DFT results

CuZn2Ge [P63/mmc]; SevenNet-l3i5 (machine-learned potential); cell volume per atom: 15 A^3/atom
lanthanum silver oxide (LaAgO) [P4/nmm, #129]; mBEEF; calculated band gap: 0.0 eV
Pt7Zn [Fm-3m]; HISS (remark: without LO-TO splitting); highest-frequency Γ mode without LO–TO splitting: 213 cm^-1
cadmium tin telluride (Cd3Sn2Te5) [C2/m, #12]; LDA; calculated band gap: 0.0 eV
titanium niobium cobalt silicide (TiNbCoSi2) [I-4m2, #119], at 2.5 GPa; r2SCAN; lowest q = 0 optical phonon frequency ν_opt (minus sign if imaginary): 93.37 cm^-1
zinc lead oxide (Zn2PbO4) [Fd-3m, #227]; PBEsol; G_VRH: 37.36 GPa; E_VRH: 103.5 GPa; elastic constant C11: 171.6 GPa; elastic constant C12: 140.1 GPa; elastic constant C44: 65.66 GPa; Poisson's ratio (Hill): 0.385
Heusler TiCo2Al [Fm-3m]; AM05+SOC; density of states within about 0.2 eV of the Fermi energy: 0.631 states/eV per atom; largest atomic spin magnetic moment: 0.475 μ_B; magnitude of the largest atomic orbital magnetic moment: 0.011 μ_B; vs experiment: ordered moment = 0.35 μB (for Co)
VNb3 [Fm-3m]; r2SCAN; crystallographic density Dx: 8.111 g/cm^3; mean nearest-neighbour distance: 2.799 angstrom; unit cell dimension a: 6.463 angstrom; average V-site bond length (8 nearest neighbors): 2.799 angstrom